First-principles data

At the DFT-PBE level, CaMn2TiO6 (calcium manganese titanium oxide) (R3) shows a formation energy from the elements of -2.35 eV/atom. At the DFT-r2SCAN level, RbMo3S3 (rubidium molybdenum sulfide) (P6_3/m) shows a formation energy from the elements of -0.96 eV/atom. According to r²SCANh, AlBeLi2NaS4 (P2_1) (no spin) has a formation energy from the elements of -1.40 eV/atom. At the DFT-r2SCAN level, NaAgMnTe2 (Fdd2) shows a formation energy from the elements of -0.58 eV/atom. According to r²SCAN+rVV10, TlAlTi2O6 (C2/m) has a formation energy from the elements of -2.98 eV/atom. According to DFT-PBE, FeO2H (Pna2_1) has a formation energy from the elements of -1.12 eV/atom. In experiments on FeO2H (goethite, Pnma), the formation enthalpy is -561.66 kJ/mol (298.15 K). At the DFT-r2SCAN level, perovskite LuCeO3 shows a formation energy from the elements of -3.74 eV/atom. At the DFT-r2SCAN level, La2NbReN6 (lanthanum niobium rhenium nitride) (R3) shows a formation energy from the elements of -1.16 eV/atom. At the DFT-PBE level, CuCdF4 (copper cadmium fluoride) (I4/mcm) shows a formation energy from the elements of -1.85 eV/atom. At the DFT-r2SCAN level, MgRuB (Fddd) shows a formation energy from the elements of -0.28 eV/atom. At the DFT-r2SCAN level, BaPa2O6 (barium protactinium oxide) (P4/mmm) shows a formation energy from the elements of -3.76 eV/atom. At the DFT-HSE06 level, In2ThF6 (P-62m) shows a formation energy from the elements of -3.11 eV/atom. At the r²SCAN+rVV10 level, KPbCl3 (Pm-3m) shows a formation energy from the elements of -1.66 eV/atom. At the HSEsol level, NbS2I2 (C2/m) shows a formation energy from the elements of -0.82 eV/atom. According to r²SCAN+rVV10, ScPaF8 (scandium protactinium fluoride) (Pm-3m) has a formation energy from the elements of -4.07 eV/atom. At the DFT-r2SCAN level, Ca5MgPb3 intermetallic (P3m1) shows a formation energy from the elements of -0.62 eV/atom. According to DFT-r2SCAN, Cr4Ni3PdAs4 (chromium nickel palladium arsenide) (Pm) has a formation energy from the elements of -0.33 eV/atom. According to DFT-PBE, Rb2NaCoO4 (rubidium sodium cobalt oxide) (I-42m) has a formation energy from the elements of -1.12 eV/atom. According to DFT-r2SCAN, SrYb3O4 (strontium ytterbium oxide) (Pm-3m) has a formation energy from the elements of -3.06 eV/atom. At the DFT-PBE level, WRe2B (tungsten rhenium boride) (Cmcm) shows a formation energy from the elements of -0.23 eV/atom. At the r²SCANh level, LiLu2TaO6 (lithium lutetium tantalum oxide) (R3) shows a formation energy from the elements of -3.38 eV/atom. At the DFT-r2SCAN level, Li2BeF4 (lithium beryllium fluoride) (P-3m1) shows a formation energy from the elements of -3.31 eV/atom. In experiments on Li2BeF4 (R-3), the formation enthalpy is -2273 kJ/mol (298 K, Kubaschewski's thermochemical tables). According to r²SCAN+U, Mn11SiO24 (Cmmm) has a formation energy from the elements of -1.93 eV/atom. According to DFT-PBE, Sc3Sb (scandium antimonide) (Pm-3m) has a formation energy from the elements of -0.49 eV/atom.